Computed values

Calculations on indium incorporated on the germanium sublattice (site 7 of 9) in trigonal Sn$_2$Ge$_9$Si (space group P3m1) (1-in-36 replacement) with GGA-PBEsol (remark: doubtful) yield a net μ$_{spin}$ per cell of 0.349 μB and a highest spin magnetic moment among all atomic sites of 0.015 μB. Calculations on thallium incorporated on the indium sublattice (site 3 of 4) in monoclinic PtIn$_5$ (space group C2/m) (1-in-20 replacement) with HISS (remark: doubtful) yield an average DOS within approximately ±0.4 eV of the Fermi level of 0.184 states/eV per atom. With r²SCAN, we obtain for a neutral missing mercury atom (site 1 of 4) in trigonal BeHg$_2$Te$_3$ (space group P3m1) (cell size N$_{atoms}$ = 36) (remark: doubtful: the moment doesn't fit the electron count, so bands are partly filled on this k-mesh) a net μ$_{spin}$ per cell of 0.513 μB and a highest spin magnetic moment among all atomic sites of 0.048 μB. With mBEEF, we obtain for Nb3Ir (space group Pm-3n) an average DOS within approximately ±0.4 eV of the Fermi level of 0.716 states/eV per atom. With HISS, we obtain for the (001) surface plane of monoclinic Ti$_2$W$_2$C$_3$ (space group C2/m) (5.1 Å thin film) an average DOS within approximately ±0.2 eV of the Fermi level of 0.350 states/eV per atom. When GeS (Pnma) is measured, the electron affinity is 4.11 eV (photoemission ionisation energy minus band gap). Calculations on an isolated sheet of α-GeS (2-layer stack) with r2SCAN+rVV10 yield an electron affinity χ of 3.47 eV. With optB88-vdW, we obtain for the (11$\bar{2}$0) surface plane of rhombohedral YHfN$_2$ (space group R$\bar{3}$m) (6.5 Å thin film) an average DOS within approximately ±0.2 eV of the Fermi level of 0.529 states/eV per atom. With GGA-PBEsol, we obtain for monoclinic Rb$_2$CaZn$_2$S$_4$ (space group C2/m) an E$_{form}$ of -1.28 eV atom⁻¹. Calculations on neutral nitrogen at an interstitial site in trigonal Ba$_3$ScHf$_2$O$_9$ (space group P$\bar{3}$m1) (cell size N$_{atoms}$ = 30) with GGA-PBEsol yield a max. displacement of host atoms of 0.383 angstrom. With GGA-PBEsol, we obtain for F substituting for O (next to 3 Na, 2 Ni and 1 Pb) in Na2NiPbO4 (space group P2/m) (25% F) (remark: doubtful) a net μ$_{spin}$ per cell of 0.000 μB and a highest spin magnetic moment among all atomic sites of 0.000 μB. Calculations on gold incorporated on the nickel sublattice in rhombohedral Mg$_4$NiCu$_2$ (space group R$\bar{3}$m) (1-in-4 replacement) with SCAN+rVV10 yield an average DOS within approximately ±0.4 eV of the Fermi level of 0.349 states/eV per atom. With HSE, we obtain for Sc4SnGeO4 (space group Cmmm) a calculated energy gap of 0.00 eV.